Simulation summary

GGA-PBEsol run on zinc-blende GaAs (space group F-43m, no. 216), (111) in-plane biaxial strain of +3% (remark: without LO-TO splitting) finished: highest zone-center phonon frequency = 261 cm⁻¹ [lab value: unstrained GaAs (F-43m): highest zone-centre phonon 268.2 cm⁻¹ (far-infrared ellipsometry)]
r²SCAN run on half-Heusler LiAlSi (remark: without LO-TO splitting) finished: highest zone-center phonon frequency = 373 cm⁻¹
GGA-PBEsol run on ordered Ga0.5Al0.5N (space group R3m, no. 160), at 4.5 gigapascals (remark: without LO-TO splitting) finished: highest zone-center phonon frequency = 728 cm⁻¹
r²SCAN run on ordered MoAs0.5P0.5 (space group P-6m2, no. 187) (remark: without LO-TO splitting) finished: highest zone-center phonon frequency = 416 cm⁻¹
GGA-PBEsol run on NaSrAs (space group P-62m) (remark: without LO-TO splitting) finished: highest zone-center phonon frequency = 217 cm⁻¹
PET-OMAD-S (machine-learned potential) run on hexagonal WC (remark: without LO-TO splitting) finished: highest zone-center phonon frequency = 637 cm⁻¹
GGA-PBEsol run on Be2C (space group Fm-3m, no. 225), at 5 gigapascals (remark: without LO-TO splitting) finished: highest zone-center phonon frequency = 732 cm⁻¹
EAM (force field) run on Mo3Ni (space group Pm-3m, no. 221) (remark: without LO-TO splitting) finished: highest zone-center phonon frequency = 199 cm⁻¹
GGA-PBEsol run on rock-salt NaCl, (001) in-plane biaxial strain of +0.75% (remark: without LO-TO splitting) finished: highest zone-center phonon frequency = 176 cm⁻¹ [lab value: NaCl (Fm-3m): highest zone-centre phonon 164 cm⁻¹ (film, far-infrared transmission)]
GGA-PBEsol run on MgO (space group Fm-3m, no. 225) (remark: without LO-TO splitting) finished: highest zone-center phonon frequency = 391 cm⁻¹ [lab value: highest zone-centre phonon 396 cm⁻¹ (rocksalt, single crystal, 300 K, infrared spectroscopic ellipsometry)]
GGA-PBEsol run on Ti2VC3 (space group I4/mmm, no. 139) (remark: without LO-TO splitting) finished: highest zone-center phonon frequency = 702 cm⁻¹
PET-OMAD-S (machine-learned potential) run on CdHgSeTe (space group R3m) (remark: without LO-TO splitting) finished: highest zone-center phonon frequency = 155 cm⁻¹
GGA-PBEsol run on WRuN (space group P4/nmm, no. 129) (remark: without LO-TO splitting) finished: highest zone-center phonon frequency = 642 cm⁻¹
GGA-PBEsol run on hexagonal TiB2, (0001) in-plane biaxial strain of -1% (remark: without LO-TO splitting) finished: highest zone-center phonon frequency = 943 cm⁻¹
GGA-PBEsol run on LaCu2 (space group P6/mmm, no. 191) (remark: without LO-TO splitting) finished: highest zone-center phonon frequency = 191 cm⁻¹
GGA-PBEsol run on InCu2Sn (space group P-6m2) (remark: without LO-TO splitting) finished: highest zone-center phonon frequency = 228 cm⁻¹
GGA-PBEsol run on CsYTe2 (space group R-3m, no. 166) (remark: without LO-TO splitting) finished: highest zone-center phonon frequency = 178 cm⁻¹
r²SCAN run on TiBr2 (space group Fm-3m, no. 225) (remark: without LO-TO splitting) finished: highest zone-center phonon frequency = 154 cm⁻¹
r²SCAN run on InPS4 (space group I-4, no. 82) (remark: without LO-TO splitting) finished: highest zone-center phonon frequency = 546 cm⁻¹
GGA-PBEsol run on CaGaSnH (space group P3m1) (remark: without LO-TO splitting) finished: highest zone-center phonon frequency = 1255 cm⁻¹
r²SCAN run on TiHfC2 (space group I41/amd) (remark: without LO-TO splitting) finished: highest zone-center phonon frequency = 635 cm⁻¹
GGA-PBEsol run on HfMoN2 (space group P-6m2, no. 187), lattice fixed to that of HfNbN2 (remark: without LO-TO splitting) finished: highest zone-center phonon frequency = 524 cm⁻¹
GGA-PBEsol run on zinc-blende ZnS (space group F-43m, no. 216), uniaxial strain ∥ [111]: -2.4% (remark: without LO-TO splitting) finished: highest zone-center phonon frequency = 290 cm⁻¹ [lab value: unstrained ZnS (F-43m): highest zone-centre phonon 277 cm⁻¹ (Raman scattering at room temperature)]
GGA-PBEsol run on antiperovskite Sr3NSb (space group Pm-3m), at 3 GPa (remark: without LO-TO splitting) finished: highest zone-center phonon frequency = 265 cm⁻¹